UCuP2 in I4/mmm, No. 139, ε_biax = +3% in the (001) plane by PBEsol → V/N 16.1 Å3/atom
Ca3Cu2O4Cl2 in I4/mmm, No. 139, ε_biax = -1% in the (100) plane by PET-OMat-S (machine-learned potential) → V/N 14.7 Å3/atom
C5FeO5 in C2/c, No. 15, external pressure of 0.5 GPa by r²SCAN+rVV10 → V/N 14.2 Å3/atom [observed: C5FeO5 (C2/c) at ambient pressure: volume = 16.01 Å³/atom (diffraction)]
indium niobate (InNbO4) in P2/c, No. 13, uniaxial strain ε = -0.8% along [100] by MACE-MPA-0 (machine-learned potential) → V/N 12.6 Å3/atom [observed: unstrained InNbO4 (P2/c): volume = 11.96 Å³/atom (diffraction)]